Simulation summary

PBEsol+SOC run on USb (space group Fm-3m) finished: density of states within about 0.2 eV of the Fermi level = 3.254 states/eV per atom, largest spin moment on one atom = 1.942 μB, largest orbital moment on one atom, in size = 3.130 μB; vs lab value: ordered moment 2.8 μB (for U)
PET-OMat-S (machine-learned potential) run on ordered In₄GeSb₂Se₀.₅S₀.₅ (space group Amm2, #38) finished: transverse speed of sound in a polycrystal = 1.875 km/s, elastic Debye temperature = 193.8 K
r²SCAN+rVV10 run on Ga₃AlBAs₅ (space group Cm, #8), point defect Sn_Ga (site 2 of 3), substituted fraction x = 1/15 (remark: doubtful: it includes the strain energy of another functional's geometry) finished: substitution energy = 1.69 eV
DFT (PBEsol) run on Na₃VBr₆(100) slab (space group C2, #5), 6.7-Å-thick slab (remark: doubtful: the cells may differ in a second way, such as a distortion that only some of them made, so their differences needn't come from the stated change) finished: ionization energy = 5.10 eV
DFT (PBEsol) run on Zr3Au2Al (space group Fd-3m), Ti substituting for Zr, 1 in 12 finished: substitution energy = 0.39 eV
SCAN+rVV10 run on ScNi2Pt2Au (space group Imm2) (remark: doubtful: the cell and its end members may not have kept one structure) finished: energy of mixing from ScNi4Au and ScPt4Au in the F-43m structure = -94.12 meV/atom
DFT (r2SCAN) run on HfTi5C2N4 (space group Pmm2), Mn substituting for Ti (site 5 of 5), 1 in 20 finished: spin polarisation near the Fermi level = -1.53 %
DFT (LDA) run on ScHfAg(001) slab (space group Pnma, #62), 18.1-Å-thick slab finished: work function = 3.23 eV
r²SCAN+SOC run on HfGaAl (space group P4/nmm), (100) surface, 7.7 Å film finished: work function = 4.23 eV
DFT (r2SCAN) run on Ag5F3Br2 (space group C2/m) (remark: without LO-TO splitting) finished: highest zone-center phonon frequency = 243 cm-1
DFT (r2SCAN) run on Hf2Ga2Al (space group P4/mbm), neutral Al vacancy, 40-atom cell finished: density of states within about 0.4 eV of the Fermi level = 0.390 states/eV per atom
hybrid DFT (HSE06) run on ordered LiHf₀.₇₅Ti₀.₂₅RhPb (space group P-43m, #215) finished: density = 11.57 g/cm³, mean distance to the nearest neighbour = 2.751 Å, lattice constant a = 6.428 Å, mean distance from Hf to its 8 nearest neighbours = 2.801 Å, mean distance from Ti to its 8 nearest neighbours = 2.731 Å
DFT (LDA) run on ordered Hf₀.₅Ti₀.₅Ag₅ (space group I4/mmm, #139) (remark: doubtful: it includes the strain energy of another functional's geometry) finished: formation energy = 0.04 eV/atom
PBEsol+DMFT run on ordered VSe₀.₇₅S₁.₂₅ (space group Cm, #8) finished: largest lasting moment of a d shell in the paramagnet = 0.588 μB, largest instantaneous moment of a d shell = 1.886 μB, mass enhancement of the quasiparticles = 1.506
HSE12 run on MnGeTe₃ (space group R-3, #148) finished: computed band gap = 0.00 eV
DFT (r2SCAN) run on ordered Zr₃Mo₀.₅W₁.₅ (space group Amm2, #38) finished: density of states within about 0.4 eV of the Fermi level = 1.320 states/eV per atom, energy of mixing from Zr3W2 and Zr3Mo2 in the I4/mmm structure = 0.266 meV/atom